DFT results

Compound & Space group & System & measured & Method & Remark & E$_{vac}$ − E$_{VBM}$ [eV] \\
\hline
Al1 In1 P1 Sb1(11$\bar{2}$0) & R3m & d$_{slab}$ = 8.4 Å & - & HSE06 & - & 5.25 \\
Ga1 S2 & P$\bar{1}$ & freestanding sheet, 3 layers thick & - & MGGAC & - & 5.58 \\
Ba1 Ca2 P2(10$\bar{1}$1) & P$\bar{3}$m1 & d$_{slab}$ = 14.5 Å & - & r2SCAN & - & 3.34 \\
Cl6 In1 Ni1 Rb1(11$\bar{2}$0) & P312 & d$_{slab}$ = 12.7 Å & - & r²SCAN+rVV10 & - & 7.06 \\
As1 La5 P4(100) & Immm & d$_{slab}$ = 8.5 Å & - & PBEsol & - & 3.35 \\
Ge1 Li2 Pb1 Se4(100) & I$\bar{4}$2m & d$_{slab}$ = 6.8 Å & - & WC & - & 5.83 \\
Cu2 S3 Zr1(100) & C2/m & d$_{slab}$ = 9.1 Å & - & r2SCAN & - & 5.12 \\
C1 Si2 Sn1(100) & Fmm2 & d$_{slab}$ = 16.5 Å & - & HSE06 & - & 5.03 \\
Ge2 S1 Se1 & Pmc2$_1$ & freestanding sheet, 3 layers thick & Ge2 S1 Se1 (alloy, Pnma): ionisation energy = 5.6 eV (XPS) & HSE06@PBE & doubtful & 4.99 \\
Mg5 O6 Zn1(110) & P$\bar{4}$m2 & d$_{slab}$ = 7.9 Å & - & r2SCAN & - & 5.17 \\
Br5 P1 Rb2(100) & I4mm & d$_{slab}$ = 11.6 Å & - & WC & - & 5.61 \\
Al1 Ba1 Ga1(11$\bar{2}$0) & P$\bar{6}$m2 & d$_{slab}$ = 4.4 Å & - & r2SCAN & - & 2.86 \\
Ga4 N1 P3(11$\bar{2}$0) & P3m1 & d$_{slab}$ = 9.2 Å & - & r2SCAN & - & 5.51 \\
Ge2 S1 Te1(110) & P2$_1$/m & d$_{slab}$ = 9.9 Å & - & PBEsol & - & 4.82 \\
Al1 Nb1 O4(010) & P2$_1$2$_1$2 & d$_{slab}$ = 9.9 Å & - & SCAN & - & 6.87 \\
Br4 I2 K2 Te1(001) & C2/m & d$_{slab}$ = 6.4 Å & - & HISS & - & 6.68 \\